Simulation summary

Calculations on MgRh₃In₂ (space group Cmmm, no. 65) with r2SCAN yield a density of states within about 0.4 eV of the Fermi level of 0.254 states/eV per atom.
Calculations on the (110) surface of CaPtAl₄ (space group Cmcm, no. 63) (4.0 Å slab) with MS0 (remark: doubtful: it includes the strain energy of another functional's geometry) yield a surface energy of 1.32 J/m2.
With PET-OMat-S (machine-learned potential), we obtain for Ta₄W₅ (space group I4/mmm, no. 139) a volume of 17.0 Å³/atom.
Calculations on Mn2CoSb (space group F-43m) with r2SCAN (remark: doubtful: the run may have ended in a false, metastable or unconverged electronic or spin state) yield a net magnetic moment of 1.64 μB/atom. In the lab, Mn2CoSb (F-43m) shows a saturation moment per atom of 0.98 μB (polycrystal, 5 K, SQUID).
With HSE12+SOC, we obtain for the (112̄0) surface of Na₂ThF₆ (space group P3̄1m, no. 162) (11.3 Å slab) a computed smallest direct gap of 8.748 eV.
Calculations on Al replacing Ti (Al_Ti) in CaTi₂O₄ (space group Cmcm, no. 63) (substituted fraction x = 1/12) with r2SCAN yield a density of states within about 0.4 eV of the Fermi level of 0.383 states/eV per atom.
With PBEsol, we obtain for Co substituting for Ga in D019 Mn3Ga (space group P63/mmc) (1 in 6) (remark: not the ground state; doubtful: the cells may be in different spin or electronic states, so their differences needn't come from the stated change) a density of states within about 0.4 eV of the Fermi level of 1.193 states/eV per atom, a spin polarisation near the Fermi level of 2.55 %, a net spin moment of the cell of 4.143 μB and a largest spin moment on one atom of 1.877 μB.
With PBEsol+DMFT, we obtain for Mn replacing Pt (Mn_Pt) in NaPt₃O₄ (space group Pm3̄n, no. 223) (substituted fraction x = 1/12) a largest lasting moment of a d shell in the paramagnet of 3.728 μB and a largest instantaneous moment of a d shell of 3.841 μB.